Computed values

We ran rev-vdW-DF2 on Ge₂As₂Te₅ (space group P3̄m1) (uniaxially strained by +1% along [0001]) and found that its computed minimum direct band gap is 0.401 eV.
We ran PET-OMat-S (machine-learned potential) on TiFe₂CoNi (space group P4mm) and found that its lowest zone-center optical phonon frequency (negative if imaginary) is 77.42 cm-1.
We ran HSE on CaZnBiSb (space group I4/mmm) ((100) biaxial strain, ε = +0.5%) and found that its cell volume per atom is 27 Å³/atom.
We ran r²SCAN on HfNbCoSi2 (space group C2/m) (+3% biaxial strain in the (010) plane, other dimensions held) and found that its electronic density of states near the Fermi level (within about 0.2 eV) is 0.589 states/eV per atom, its strain energy per atom is 35.00 meV per atom and its avg. in-plane stress (+ = tension) is 11.66 GPa.
We ran AK13 on NaLiMgZrSe₄ (space group P2/m) (uniaxially strained by -1.5% along [100]) and found that its computed minimum direct band gap is 1.132 eV.
When TaV₂MoO₆ (space group R3) is calculated with r²SCAN (remark: doubtful: the cells may differ in a second way, such as a distortion that only some of them made, so their differences needn't come from the stated change), the magnetic moment per atom is 0.5 μ_B/atom.
We ran r²SCAN on MgHg3S2Se2 (space group R3m) (+1% biaxial strain in the (0001) plane) and found that its a is 4.295 Å, its c-axis lattice parameter is 40.95 Å, its mass per unit volume is 6.457 g/cm³, its nearest-neighbor distance averaged over all atoms is 2.571 Å, its shortest center-to-vertex distance in the Hg coordination polyhedron is 2.582 Å and its longest center-to-vertex distance in the Hg coordination polyhedron is 2.693 Å.
When Fe₂PdPtTe₈ (space group C2/m) is calculated with v2-sregTM, the electronic density of states near the Fermi level (within about 0.4 eV) is 0.531 states/eV per atom, the spin polarization near the Fermi level is -28.65 % and the maximum local spin moment is 1.116 μB.
We ran r²SCAN on Nb₃MoC₂N₂ (space group P3m1) and found that its cell volume per atom is 11 Å³/atom.
We ran r²SCAN on CrB-type zirconium monosilicide (uniaxially strained by +2.25% along [100]) and found that its a is 3.859 Å, its lattice constant b is 9.922 Å, its c-axis lattice parameter is 3.720 Å, its mass per unit volume is 5.564 g/cm³, its nearest-neighbor distance averaged over all atoms is 2.587 Å and its shortest center-to-vertex distance in the Si coordination polyhedron is 2.431 Å. Experimentally, ZrSi (Cmcm) has a = 3.764, b = 9.917, c = 3.748 Å (diffraction, on the paper's own axes). Experimentally, unstrained ZrSi (phase not stated) has a density of 5.56 g/cm³ (X-ray).
We ran TM on Ba₃ScO (space group Pm3̄m) and found that its formation energy per atom is -0.8 eV atom⁻¹.
When LaCuN₃ (space group R3̄m) is calculated with MACE-MPA-0 (machine-learned potential), the VRH shear modulus G is 41.31 GPa, the E_VRH is 113.9 GPa, the frequency of the highest optical mode at Γ in the computed cell is 359.3 cm-1, the Voigt-Reuss-Hill Poisson ratio ν_VRH is 0.379, the v_L (polycrystal) is 5.715 km s⁻¹ and the S-wave velocity of the polycrystalline material is 2.522 km s⁻¹.
When Pd₄In (space group Imma) is calculated with GGA-PBEsol, the cell volume per atom is 16 Å³/atom.
When Mg₂Zn₂S₃Se (space group R3̄m) is calculated with GW (G0W0 from HSE06), the computed band-gap energy is 1.4 eV.
We ran SevenNet-l3i5 (machine-learned potential) on BaAg2Ge3 (space group P6/mmm) and found that its VRH shear modulus G is 4.64 GPa, its E_VRH is 13.56 GPa, its stiffness matrix element C11 is 62.46 GPa, its stiffness matrix element C12 is 56.48 GPa, its stiffness matrix element C13 is 46.41 GPa and its stiffness matrix element C33 is 100.2 GPa.
When ZnTe (space group Pnma) is calculated with HSE06+D3(BJ), the computed band-gap energy is 1.7 eV. Experiment gives ZnTe (F-43m) a band gap of 2.28 eV (298 K).
We ran GGA-PBEsol on Pb2AlNbO6 (space group Fm-3m) and found that its hole effective mass (harmonic mean over directions) is 0.421 m_0, its VRH shear modulus G is 95.65 GPa, its E_VRH is 244.9 GPa, its stiffness matrix element C11 is 292.1 GPa and its stiffness matrix element C12 is 132.4 GPa.
When SrCuSi (space group P63/mmc) is calculated with HISS+SOC, the electronic density of states near the Fermi level (within about 0.2 eV) is 0.370 states/eV per atom.
We ran TASK on HgMg4S5 (space group I-4) (+4.5% uniaxial strain along [110]) and found that its computed band-gap energy is 3.7 eV.
We ran r²SCAN on PbB₂ZrO₆ (space group R3̄) and found that its mass per unit volume is 5.561 g/cm³, its nearest-neighbor distance averaged over all atoms is 1.572 Å, its a is 5.087 Å, its c-axis lattice parameter is 16.63 Å and its average distance from the Zr site to its 6 nearest neighbors is 2.095 Å.
When Fe₅Cd (space group Cmmm) is calculated with HISS (remark: doubtful: the run may have ended in a false, metastable or unconverged electronic or spin state), the electronic density of states near the Fermi level (within about 0.2 eV) is 0.345 states/eV per atom, the spin polarization near the Fermi level is -34.00 % and the maximum local spin moment is 3.276 μB.
We ran LDA (VWN) on Ni2N (space group P42/mnm) and found that its electronic density of states near the Fermi level (within about 0.2 eV) is 1.088 states/eV per atom.
When PbH₃F (space group Pnma) is calculated with HSE06+D3, the CBM effective mass is 0.54 m_0.
When Cr₂FeCo₉N₃ (space group P3̄m1) is calculated with r²SCAN, the cell volume per atom is 10 Å³/atom.